formula & space group & case & measured & theory & remark & result \\
\hline
monoclinic tin sulfide (Sn$_5$S$_6$) & C2/m & - & - & r2SCAN+rVV10 & - & B$_0$ 45 GPa \\
orthorhombic MoSiB & Cmcm & (0 1 0) surface plane, slab: large & - & RPBE & - & DFT-RPBE adsorption energy E$_{ads}$ of H 0.03 eV \\
defect chalcopyrite CdAl2Te4 & I-4 & - & - & TASK & - & theoretical E$_g$,dir^TASK − E$_g$,fund^TASK 0.00 eV \\
Mg2HfTa3N6 & P63/mcm & (11-22) surface & - & r²SCAN & - & work function 4.07 eV \\
MnPd5Sb & P4/mmm & - & - & r²SCAN & - & atomic volume 16.7 Å^3/atom \\
hexagonal Ti$_4$AlCO$_2$ & P6$_3$/mmc & (10$\bar{1}$2) surface plane & - & r²SCAN & - & surface energy γ 1.91 J/m^2 \\
monoclinic zinc aluminum selenide (Zn$_3$Al$_2$Se$_6$) & C2 & - & - & r2SCAN+rVV10 & - & formation energy from the elements -0.90 eV/atom \\
monoclinic Eu$_5$Rh$_2$ intermetallic & C2/c & - & - & r2SCAN+rVV10 & - & shear modulus 16 GPa; Young modulus 43 GPa \\
FeB-type TiSi & Pnma & (210) surface & - & PBEsol & - & work function 4.45 eV \\
tetragonal titanium rhodium zinc boride (TiRh$_{18}$Zn$_{10}$B$_8$) & P4/mbm & - & - & r²SCAN & - & atomic volume 12.2 Å^3/atom \\
tetragonal ScIn intermetallic & P4/mmm & (1 0 0) surface plane & - & r2SCAN+rVV10 & - & work function 4.12 eV \\
tetragonal Sm$_2$ErGa$_2$ intermetallic & P4/mbm & - & - & r²SCAN & 4f levels left out & theoretical electronic band gap 0.00 eV \\
CuMg2BS4 & I-4 & - & - & r²SCAN & - & formation energy from the elements -0.99 eV/atom \\
monoclinic strontium vanadium oxide (Sr$_8$V$_6$O$_{19}$) & C2/m & - & - & r²SCAN & the magnetic order is undecided & maximum local moment m$_{max}$ 1.00 μB; volume magnetization μ$_{0M}$ 0.22 T; absolute spin polarisation at the Fermi level 100 %; energy advantage of parallel spin alignment over the best alternative arrangement -1 meV per magnetic atom \\
Al11BiAg12Se12S12 & P1, triclinic & - & - & r2SCANh & - & theoretical electronic band gap 2.50 eV \\
monoclinic potassium yttrium diphosphate (KYP$_2$O$_7$) & P2$_1$/m & - & - & r²SCAN & - & magnetic moment per atom 0.00 μB per atom \\
orthorhombic LiCu$_2$PSe$_4$ & Pmn2$_1$ & - & - & r2SCAN+rVV10 & - & weighted surface energy γ̄ (Wulff shape) 0.40 J/m^2; flatness of the equilibrium crystal habit 1.082 \\
monoclinic Ca$_2$Ag$_3$Zn intermetallic & Cm & - & - & r²SCAN & - & volumetric mass density 5.80 g/cm³; energy above the convex hull of competing phases -4 meV/atom; cohesion energy 2.67 eV/atom; electronic density of states at the Fermi level N(E$_F$) 0.44 per eV per atom \\
orthorhombic Hf$_2$Cu$_2$Ga$_3$ intermetallic & Cmcm & (0 1 0) surface plane & - & r²SCAN & - & surface energy γ 1.78 J/m^2 \\
tetragonal scandium silver silicide (Sc$_2$AgSi$_2$) & P4/mbm & (3 0 1) surface plane & - & r²SCAN & - & surface energy γ 1.44 J/m^2 \\
orthorhombic tantalum vanadium carbide (TaV$_3$C) & Pnma & (1 0 0) surface plane & - & PBEsol & - & surface energy γ 3.08 J/m^2 \\
Sr2GaSbO6 & I4/m & (110) surface & - & r2SCAN+rVV10 & - & surface energy γ 1.56 J/m^2 \\
hexagonal YScAl intermetallic & P6$_3$/mmc & (10$\bar{1}$1) surface plane & - & r²SCAN & - & work function 2.99 eV \\
monoclinic lead titanium oxide (Pb$_3$TiO$_5$) & P2$_1$ & substitutional Sc impurity at the Ti site & - & the study of a defect (r2SCAN, against HSE06's band edges, with one trapped carrier's self-interaction removed) & - & defect formation energy for a midgap Fermi level, minimized over the allowed atomic chemical potentials 0.56 eV \\
Pd5In2Al & Pbam & - & - & r²SCAN & - & magnetic moment per atom 0.00 μB per atom \\
rhombohedral Zn$_7$Pd(O$_2$)$_8$ & R$\bar{3}$ & - & - & r²SCAN & - & volumetric mass density 5.76 g/cm³; energy above the convex hull of competing phases 265 meV/atom; cohesion energy 3.26 eV/atom \\
monoclinic chromium iron arsenide (CrFe$_3$As$_4$) & Pm & - & - & r²SCAN & - & atomic volume 14.9 Å^3/atom \\
cubic titanium (Ti) & P4$_1$32 & (1 1 0) surface plane & Ti (P63/mmc): work function 4.33 eV & r²SCAN & - & work function 3.71 eV \\
trigonal silicon monotelluride (SiTe) & P$\bar{3}$m1 & - & - & r2SCAN+rVV10 & - & magnetic moment per atom 0.00 μB per atom \\
Ce2Ni2Zn & Immm & - & - & r²SCAN & - & formation energy from the elements -0.32 eV/atom \\
orthorhombic yttrium iridium telluride (Y$_4$IrTe$_3$) & Cmmm & - & - & r2SCAN+rVV10 & - & B$_0$ 64 GPa \\
orthorhombic uranium chromium carbide (UCrC$_2$) & Pnma & (1 0 2) surface plane & - & r²SCAN & - & surface energy γ 2.12 J/m^2 \\